DFT results

- NiAs-type NbS (P6₃/mmc), -1% uniaxial strain parallel to [11̄00]: mBEEF volume 15.2 Å³ per atom [expt.: unstrained NbS (P63/mmc): volume = 15.42 Å³/atom (diffraction)]
- Bi5SbWO12 (P1): HSE06 (remark: doubtful: it includes the strain energy of another functional's geometry) energy of mixing from Bi6WO12 and Sb6WO12 in the R-3 structure -1.547 meV/atom
- Pb4Cd2SnTe7 (R3m): r²SCAN (remark: doubtful: the gap is so narrow that the bands may be inverted) hole mass (harmonic mean over directions) 0.234 m_e
- SnGe3Se2Te2 (Cm): PBEsol volume 25.2 Å³ per atom
- LaLuPS (R3m): HSE06 calculated band gap 0.00 eV
- Zn2SSe (R3m), +2% biaxial strain in the (0001) plane: MACE-MPA-0+D3(BJ) (machine-learned potential) energy relative to the unstrained cell 7.200 meV/atom, mean in-plane stress, positive in tension 2.648 GPa
- TlGeI₃ (R3̄): r²SCAN hole mass (harmonic mean over directions) 0.709 m_e, elastic constant C11 9.18 GPa, elastic constant C12 7.52 GPa, elastic constant C13 5.86 GPa, elastic constant C33 10.35 GPa
- IrN₂ (P2₁/c), ε = +1.5% along [100], all other strain components zero: HSE06 lowest optical phonon at the zone centre (negative if imaginary) 180.4 cm⁻¹
- Al₄PtGe (P4/mmm): optB88-vdW density of states within about 0.2 eV of the Fermi level 0.247 states/eV per atom
- K₄CsClI₄ (Immm): SCAN+rVV10 mean electron mass 0.38 electron masses
- Ga₆As₅Sb (P4̄m2): r²SCAN calculated band gap 0.62 eV
- PbCdCu₂STe₃ (Cm): r²SCAN energy of formation -0.28 eV per atom
- GeSi₆C (R3m), +0.8% uniaxial strain parallel to [11̄00]: LDA volume 17.6 Å³ per atom
- InSc₂Mg (Fm3̄m): HSE06 energy of formation -0.35 eV per atom
- Ag₄Nb (I4/m), (001) in-plane biaxial strain of -1%: HSE06 volume 17.3 Å³ per atom
- Hg₃Cd₃Se₂Te₃S (Cm): Stillinger-Weber (force field) shear modulus (Hill average) 20.72 GPa, Young's modulus (Hill average) 54.35 GPa, highest zone-centre vibration of the computed cell 336.7 cm⁻¹, energy of mixing from Cd3Hg3Se2Te4 and Cd3Hg3Se2S4 in the Cm structure 10.29 meV/atom, Poisson's ratio (Hill average) 0.312, longitudinal speed of sound in a polycrystal 3.303 km/s
- BaCaAs2 (P-6m2), +2% uniaxial strain along [1-100]: SG4 energy relative to the unstrained cell 2.067 meV/atom, uniaxial stress, positive in tension 1.132 GPa
- ordered GeS₀.₂Te₀.₈ (R3m): PBEsol (remark: doubtful: two programs disagree under PBEsol) volume 30.9 Å³ per atom
- InGaYLa (F4̄3m): PET-OMAD-S (machine-learned potential) (remark: without LO-TO splitting) top optical phonon 129 cm⁻¹
- AuPd₃ (I4/mmm), -2.25% equibiaxial strain in (100), other strain components zero: r²SCAN density of states within about 0.2 eV of the Fermi level 1.410 states/eV per atom, mean Fermi velocity 2.602 10⁵ m/s, energy relative to the unstrained cell 19.04 meV/atom, mean in-plane stress, positive in tension -9.446 GPa
- Mg₂CaN₂ (P3̄m1), -0.75% uniaxial strain parallel to [0001]: HSE06 calculated smallest direct gap 3.309 eV [expt.: unstrained Mg2CaN2 (trigonal P-3m1): band gap = 3.2 eV (powder, 300 K, diffuse reflectance)]
- MgCa₃N (Pm3̄m): SOGGA Drude plasma energy (mean over directions) 3.626 eV, resistivity times mean free path, ρλ (mean over directions) 15.99 10⁻¹⁶ Ω m², Poisson's ratio (Hill average) 0.224, longitudinal speed of sound in a polycrystal 6.311 km/s, transverse speed of sound in a polycrystal 3.764 km/s, elastic Debye temperature 428.1 K
- zinc-blende CdS (F-43m), -1% uniaxial strain along [001]: Stillinger-Weber (force field) energy relative to the unstrained cell 0.689 meV/atom, uniaxial stress, positive in tension -0.887 GPa
- VLiNaKTe₄ (I4̄): LDA (remark: doubtful: the gap is so narrow that the bands may be inverted) mean electron mass 0.46 electron masses